Calculated properties

monoclinic yttrium oxide (Y$_{2}$O$_{3}$) [P2$_{1}$/m, #11] | PBE | electron effective mass 0.99 m_e
monoclinic ordered Hf$_{0.5}$Zr$_{0.5}$SiO$_{4}$ [P2, #3] | LDA | electron effective mass 1.58 m_e
alpha-gallium phosphate, +2% biaxial strain in the (0001) plane | PBE+D3(BJ) | calculated minimum vertical band gap 4.377 eV [lab value: unstrained GaPO4 (P3121): band gap = 7.1 eV]
Ag3Al5 [Amm2], +2.25% uniaxial strain along [001] | PBEsol | V/N 16 Å³/atom
tetragonal NbO$_{6}$Pb$_{2}$Ti [P4/mmm, #123], at 20 GPa | PBEsol | calculated bandgap energy 0.0 eV
PdS$_{4}$Se$_{2}$Ta$_{2}$, 2D sheet | r2SCAN | work function φ 5.5 eV
tetragonal Cd$_{3}$O$_{8}$Sn$_{5}$ [P4mm, #99] | PBE+D3(BJ) | ΔH$_{f}$ -1.0 eV per atom
orthorhombic C$_{3}$O$_{8}$Pb [Cmmm, #65] | MACE-MPA-0 (machine-learned potential) | ΔH$_{f}$ -0.1 eV per atom
trigonal Al$_{3}$O$_{6}$Sc [P$\bar{3}$m1, #164] | MACE-MPA-0 (machine-learned potential) | V/N 10 Å³/atom
rhombohedral ordered Hg$_{0.5}$Mg$_{0.5}$Se$_{0.5}$Te$_{0.5}$ [R3m, #160], +4.5% shear strain between [11-20] and [0001] | PBEsol | average distance from each atom to its closest neighbor 2.672 Å | shortest center-to-vertex distance in the Hg coordination polyhedron 2.675 Å | maximum distance from Hg to its first-shell neighbors 2.783 Å
tetragonal AuTa [P4/mmm, #123], on the lattice of AuCu | PBEsol | Debye temperature derived from elastic moduli 332.7 K
orthorhombic Co$_{4}$PdPt$_{3}$ [Pmmm, #47] | LDA | N(E) within ~0.2 eV of E$_{F}$ 1.187 states/eV per atom | spin polarization ratio near the Fermi energy -59.20 % | highest spin moment of any atom 1.768 μB